First-principles data

1. In<sub>3</sub>AsSe<sub>6</sub> (P-1, #2): HSE06 calculated smallest valence-to-conduction band separation at the same k-point 1.95 eV, calculated energy gap including spin-orbit interaction 1.40 eV
2. Mg<sub>2</sub>Ga<sub>2</sub>Se<sub>2</sub>S<sub>3</sub> (P-3m1, #164): HSE06 calculated smallest valence-to-conduction band separation at the same k-point 2.52 eV, calculated energy gap including spin-orbit interaction 2.48 eV
3. ZnAl<sub>2</sub>Se<sub>2</sub>S<sub>2</sub> (C2, #5): HSE06 calculated smallest valence-to-conduction band separation at the same k-point 3.59 eV, calculated energy gap including spin-orbit interaction 3.49 eV
4. thulium silver antimonide Tm<sub>3</sub>Ag<sub>3</sub>Sb<sub>4</sub> (I-43d, #220): HSE06 (remark: 4f levels left out) calculated smallest valence-to-conduction band separation at the same k-point 1.15 eV, calculated energy gap including spin-orbit interaction 0.90 eV
5. Ba<sub>4</sub>P<sub>2</sub>O (Cmce, #64): HSE06 calculated smallest valence-to-conduction band separation at the same k-point 1.59 eV
6. hafnium titanium oxide Hf<sub>2</sub>TiO<sub>6</sub> (Pbcn, #60): HSE06 calculated smallest valence-to-conduction band separation at the same k-point 5.15 eV, calculated energy gap including spin-orbit interaction 5.12 eV
7. scandium gallium technetium oxide Sc<sub>11</sub>Ga<sub>20</sub>TcO<sub>48</sub> (F222, #22): HSE06 calculated smallest valence-to-conduction band separation at the same k-point 3.35 eV
8. erbium magnesium selenide Er<sub>2</sub>MgSe<sub>4</sub> (Fd-3m, #227): HSE06 (remark: 4f levels left out) calculated smallest valence-to-conduction band separation at the same k-point 2.18 eV, calculated energy gap including spin-orbit interaction 2.03 eV
9. LiGeTe<sub>2</sub> (P-1, #2): HSE06 calculated smallest valence-to-conduction band separation at the same k-point 1.23 eV
10. barium bismuth niobium oxide Ba<sub>2</sub>BiNbO<sub>6</sub> (R-3, #148): HSE06 calculated smallest valence-to-conduction band separation at the same k-point 3.19 eV [expt.: Ba2BiNbO6 (double perovskite, R-3): smallest direct gap 3.24 eV (film, UV-vis transmission and reflection)]
11. Ag<sub>2</sub>Al<sub>2</sub>SeS<sub>3</sub> (C2, #5): r²SCANh calculated smallest valence-to-conduction band separation at the same k-point 2.99 eV, calculated energy gap including spin-orbit interaction 2.94 eV, crystal density 4.20 g/cm^3, E<sub>compound</sub> − E<sub>competing</sub> phases 4 meV atom⁻¹
12. Bi2TeS2 (R3m): HSE06 calculated smallest valence-to-conduction band separation at the same k-point 1.36 eV, calculated energy gap including spin-orbit interaction 0.52 eV